DFT results

revPBE gives SnSi$_{2}$ (P3m1) a calculated band gap of 0.2 eV.
PET-OMat-S+D3(BJ) (machine-learned potential) gives Zr$_{3}$Ge$_{3}$Si$_{6}$N$_{16}$ (P1) a formation energy of -1.0 eV per atom.
PBE gives Ta$_{2}$CrFe$_{3}$ (Cmcm) a net magnetic moment of 0.2 μB per atom.
PBEsol predicts that TeSe (P4/mmm) (-2.25% uniaxial strain along [110], other dimensions held) (remark: without LO-TO splitting) has a highest zone-center phonon frequency of 166 cm⁻¹.
PBEsol predicts that Ni$_{2}$IrCuAl$_{2}$ (P$\bar{4}$m2) has a density of 7.939 g/cm³, a mean distance to the nearest neighbour of 2.430 Å, a lattice constant a of 4.145 Å, a lattice constant c of 5.201 Å and a mean distance from the Ir site to its 10 nearest neighbours of 2.495 Å.
LDA gives YSc$_{4}$AlN$_{6}$ (Cm) (remark: doubtful: it includes the strain energy of another functional's geometry) a formation energy of -2.0 eV per atom.
r2SCAN gives Sr$_{3}$MgO$_{4}$ (P4/mmm) a shear modulus (Hill average) of 61.71 GPa, a Young's modulus (Hill average) of 152.4 GPa, an elastic constant C11 of 176.8 GPa, an elastic constant C12 of 60.61 GPa and an elastic constant C13 of 50.47 GPa.
PBE+D3(BJ) gives HgGeN$_{2}$ (P$\bar{6}$m2) (on the lattice of HgSiN2) (remark: doubtful) a density of states at the Fermi level of 0.432 states/eV per atom.
optB88-vdW gives SnAl$_{5}$ (C2/m) (remark: doubtful) a density of states within about 0.2 eV of the Fermi level of 0.395 states/eV per atom.
GW (G0W0 from PBE) gives rutile germanium dioxide a calculated band gap of 3.3 eV. In experiments on it, the band gap is 4.6 eV (rutile).
SevenNet-l3i5 (machine-learned potential) predicts that In5AlSb2As4 (Pmm2) has a shear modulus (Hill average) of 19.21 GPa, a Young's modulus (Hill average) of 50.70 GPa, a Poisson's ratio (Hill average) of 0.320, a Vickers hardness (empirical estimate) of 2.900 GPa, a longitudinal speed of sound in a polycrystal of 3.751 km/s and a transverse speed of sound in a polycrystal of 1.931 km/s.
rev-vdW-DF2 predicts that W$_{3}$MoSe$_{8}$ (Pmm2) has a formation energy of -0.6 eV per atom.
MACE-MPA-0 (machine-learned potential) predicts that millerite (nickel(II) sulfide) has a volume of 14 Å³ per atom. In the lab, it shows a volume of 14.02 Å³/atom (diffraction).
LDA+U predicts that zincochromite (zinc chromite) (-1.2% biaxial strain in the (001) plane) (remark: not the ground state) has a net magnetic moment of 0.9 μB per atom.
PBEsol predicts that MnFeCoPd (P4mm) has a density of states within about 0.2 eV of the Fermi level of 1.204 states/eV per atom, a mean Fermi velocity of 2.059 10⁵ m/s, a spin polarisation near the Fermi level of 32.15 %, a largest spin moment on one atom of 2.718 μB, a Drude plasma energy (mean over directions) of 4.344 eV and a Drude plasma energy (in the basal plane) of 4.499 eV.
PW91 gives yttrium monotelluride (P6$_{3}$/mmc) a formation energy of -1.4 eV per atom.
PET-OMat-S (machine-learned potential) predicts that MgNi2In (Fm-3m) (on the lattice of MgAg2In) has a lowest optical phonon at the zone centre (negative if imaginary) of -55.08 cm⁻¹.
LDA predicts that HfV$_{3}$Si$_{4}$ (Pm) has a density of states within about 0.2 eV of the Fermi level of 0.727 states/eV per atom.
SevenNet-l3i5 (machine-learned potential) gives LiNb$_{4}$O$_{5}$F (P4/mmm) a bulk modulus of 159 GPa.
PBEsol predicts that SrHfSb$_{2}$Se$_{2}$ (P4mm) has a density of 7.383 g/cm³, a mean distance to the nearest neighbour of 2.850 Å, a lattice constant a of 4.089 Å, a lattice constant c of 8.981 Å and a mean distance from the Se site to its first shell of neighbours of 3.303 Å.
r2SCAN+rVV10 predicts that hexagonal boron nitride (at 4.5 GPa) has a mean electron effective mass of 0.43 electron masses.
PBEsol predicts that lithium arsenide (Fm$\bar{3}$m) has a bulk modulus of 41 GPa.
PBEsol gives TiTaNbCo$_{9}$ (P4mm) (+1.5% biaxial strain in the (110) plane) a calculated band gap of 0.0 eV.
PBEsol predicts that GaAlSb$_{2}$ (R3m) has a lowest optical phonon at the zone centre (negative if imaginary) of 45.11 cm⁻¹.
PBEsol gives Pb$_{2}$STe (C2/m) (-3% uniaxial strain along [001]) a volume of 29 Å³ per atom.
rev-vdW-DF2 gives AgInClBr (Amm2) a volume of 28 Å³ per atom.
PBEsol gives a freestanding sheet of TiMo$_{2}$S$_{6}$ (on the lattice of TiSn2S6) a mean distance to the nearest neighbour of 2.425 Å, a height between the outermost atoms of 3.171 Å and a mean distance from the Mo site to its 6 nearest neighbours of 2.480 Å.
r2SCAN predicts that Cs$_{6}$VSiF$_{14}$ (Cmmm) has a net magnetic moment of 0.0 μB per atom.
PBEsol predicts that Mn$_{2}$FeTe$_{3}$ (R32) (-2.25% biaxial strain in the (0001) plane) has a density of states within about 0.4 eV of the Fermi level of 1.025 states/eV per atom, a spin polarisation near the Fermi level of -40.12 % and a largest spin moment on one atom of 3.588 μB.
r2SCAN+SOC predicts that ZrO2 (P42/nmc) (-1.5% biaxial strain in the (001) plane) has a volume of 11 Å³ per atom. When unstrained ZrO2 (P42/nmc) is measured, the volume is 11.13 Å³/atom (diffraction).
GLLB-SC gives GaAlN$_{2}$ (Cm) (-3.6% biaxial strain in the (100) plane) a hole mass (harmonic mean over directions) of 0.632 m_e.
PBE gives LiGdOS (P4/nmm) (+1% biaxial strain in the (001) plane) a strain normal to the (001) plane of -0.747 %.